At the BEEF-vdW level, Bi3SbO2S4 (Cm) shows a mean atomic volume of 23.6 Å³ per atom.

At the MACE-MPA-0 (machine-learned potential) level, anti-CdCl2-type diyttrium carbide shows a mean atomic volume of 23.3 Å³ per atom. Experimentally, it has a volume of 22.71 Å³/atom (diffraction).

At the DFT-r2SCAN level, Sc3Ir2Ag (P4/mmm) shows a mean atomic volume of 17.7 Å³ per atom.

According to r2SCAN+D4, Ca2Zn3S4Se (I-4m2) has a mean atomic volume of 23.9 Å³ per atom.

At the r2SCAN+rVV10 level, AuNiSb2 (P-3m1) shows a mean atomic volume of 20.1 Å³ per atom.

According to DFT-PBEsol, Mo3Cu2Al (P4/mmm) has a mean atomic volume of 13.9 Å³ per atom.

At the DFT-HSE06 level, Al3B2P5 (Imm2) shows a mean atomic volume of 16.6 Å³ per atom.

According to DFT (LDA), YHfGa6 (P4/mmm) has a mean atomic volume of 16.9 Å³ per atom.

According to PET-OMat-S (machine-learned potential), TiNbGeC (P-3m1) has a mean atomic volume of 14.0 Å³ per atom.

According to DFT-r2SCAN, Ga3Al2N4P (R3m) ((10-10)-plane biaxial strain: +0.5%) has a mean atomic volume of 12.6 Å³ per atom.

At the DFT-r2SCAN level, RuPSe (P2_1/c) ((001)-plane biaxial strain: +0.75%) shows a mean atomic volume of 16.6 Å³ per atom.

At the DFT-PBEsol level, TlNbO4 (P2/c) shows a mean atomic volume of 12.8 Å³ per atom.

According to HISS, LiIn2BiI6 (R3) has a mean atomic volume of 46.1 Å³ per atom.

At the PET-OMAD-S (machine-learned potential) level, K2Tl3InBr6 (C2) shows a mean atomic volume of 35.1 Å³ per atom.

According to DFT-HSE06, Mn7Al2 (P-3m1) (remark: doubtful) has a mean atomic volume of 16.6 Å³ per atom.

At the AM05 level, HfPtPdCu (I-4m2) shows a mean atomic volume of 15.0 Å³ per atom.

At the DFT-PBEsol level, FePtAgNi5 (P4/mmm) shows a mean atomic volume of 11.9 Å³ per atom.

According to revPBE0, ordered AgGaS1.5Te0.5 (C2) ((010)-plane biaxial strain: -1.5%) has a mean atomic volume of 24.0 Å³ per atom.

At the vdW-DF3-opt1 level, NaBiZr2O6 (Imm2) shows a mean atomic volume of 13.4 Å³ per atom.

At the DFT-r2SCAN level, WRh2Ni (I4/mmm) shows a mean atomic volume of 13.4 Å³ per atom.

According to DFT-PBEsol, NbC (niobium carbide) (Amm2) has a mean atomic volume of 11.3 Å³ per atom. As measured, NbC (Fm-3m) has a volume of 11.16 Å³/atom (diffraction).

At the HISS level, LuCu2O4 (I4_1/a) shows a mean atomic volume of 10.5 Å³ per atom.

At the DFT-r2SCAN level, InGaAlAs3 (C2221) shows a mean atomic volume of 24.5 Å³ per atom.

At the DFT-PBEsol level, GaAl2P3 (I-4m2) (P = 1 GPa) shows a mean atomic volume of 20.1 Å³ per atom.

According to PET-OMAD-S (machine-learned potential), Sr2AuSb (Fm-3m) has a mean atomic volume of 29.1 Å³ per atom.

According to SevenNet-0 (machine-learned potential), MnCo2 (Fd-3m) has a mean atomic volume of 12.2 Å³ per atom.

At the DFT-r2SCAN level, Ba4HfGe3O12 (P4/mmm) shows a mean atomic volume of 12.6 Å³ per atom.

At the DFT-r2SCAN level, Au2Zn3 (P-3m1) shows a mean atomic volume of 17.2 Å³ per atom.

At the DFT-PBEsol level, Rb2CdZrO4 (I-4) shows a mean atomic volume of 19.7 Å³ per atom.

At the MACE-MPA-0 (machine-learned potential) level, Rb2AgSb (Cmcm) shows a mean atomic volume of 39.0 Å³ per atom.

At the PET-OMat-S (machine-learned potential) level, AgIrS2 (R-3m) shows a mean atomic volume of 20.0 Å³ per atom.

According to PET-OMAD-S (machine-learned potential), hexagonal close-packed magnesium has a mean atomic volume of 22.4 Å³ per atom. Measurements on it find a volume of 23.24 Å³/atom (diffraction).